crystal  symmetry  case  functional  remark  volume [Å³ per atom]  experimental value
La2Ag2SiGa  P3m1  -  DFT (PBEsol)  -  23  -
LiAgPtSn  F-43m, no. 216  -  DFT-LDA  -  16  -
Zr₂Se  P6₃/mmc, no. 194  under biaxial strain of +1.5% in the (11-20) plane  DFT-LDA  -  21  unstrained Zr2Se (Pnnm): volume = 19.91 Å³/atom (diffraction)
BaLaS2F  P4/nmm  -1% biaxial strain in the (100) plane  DFT (PBEsol)  -  25  -
LaGaF₆  Fm-3m, no. 225  -  DFT (PBEsol)  -  19  -
AuGaSe2O8  C2/m  -  r2SCAN+D4  -  15  -
Ca₃SiO  Imma, no. 74  -  CAM-B3LYP  -  21  Ca3SiO (Pnma): volume = 20.98 Å³/atom (diffraction)
CdHg₂Te₃  Cmc2₁, no. 36  -  DFT-LDA  -  34  -
MgHf2In  C2/m  -  HISS  -  21  -
Cu₂HgSnSTe₃  Cm, no. 8  at 1.5 GPa  DFT (PBEsol)  -  26  -
VTaAl₆  P4/mmm, no. 123  -  PET-MAD-S 1.6 (machine-learned potential)  -  15  -
AlGa2PAs2  I-4m2  -  GFN1-xTB (tight binding)  -  23  -
TaCuNi  P6₃/mmc, no. 194  -  LAK  -  14  -
TiTe₃ (titanium tritelluride)  P4/mmm, no. 123  -  SevenNet-0 (machine-learned potential)  -  28  -
CuIn  P6₃/mmc, no. 194  -  r2SCAN+D3(BJ)  -  18  -
Pb₃CdSe₂Te₂  R3m, no. 160  -  PET-MAD-S 1.6 (machine-learned potential)  -  40  -
Ta6MoRh  Cmmm  -  r2SCAN+SOC  -  17  -
BeMn₃Te₄  P3m1, no. 156  -  r2SCAN meta-GGA  not the ground state  30  -
GaAlSeS  P3m1  -  PET-OMAD-S+D3(BJ) (machine-learned potential)  -  21  -
HfTiN2O  I4mm  -0.8% biaxial strain in the (110) plane  BLYP+U  -  16  -
YZrSnC  P6₃mc, no. 186  -  SOGGA  -  19  -
TiNb₅W₂Al₄  I4mm, no. 107  -  r2SCAN+SOC  -  17  -
Ba₂AgCu  R3m, no. 160  under biaxial strain of -2% in the (11-20) plane  HSE06 hybrid DFT  -  39  -
Zn3CdSSeTe2  Cm  -  MACE-MPA-0 (machine-learned potential)  -  27  -
Al2Ga2N2AsSb  Pmm2  -  DFT (PBEsol)  -  18  -
orthorhombic Ag₃Sn  -  under biaxial strain of +1% in the (001) plane  SCAN+rVV10  -  18  unstrained Ag3Sn (Pmmn): volume = 18.49 Å³/atom (diffraction)
Sc2SeTe  R-3m  -  r2SCAN meta-GGA  -  23  -
BaAgO₂  P4/mmm, no. 123  -  OFR2  -  16  -
InCoF6  R-3  -  MACE-MPA-0 (machine-learned potential)  -  15  -
Ti2Sn3S7Se3  P3m1  +0.75% uniaxial strain along [11-20]  rVV10  -  23  -
Mg₅ZnO₆  P-3m1, no. 164  -  rigid-ion Morse (force field)  -  9  -
LaMoN3  Pmc21  +1.6% uniaxial strain along [010]  r2SCAN meta-GGA  -  14  -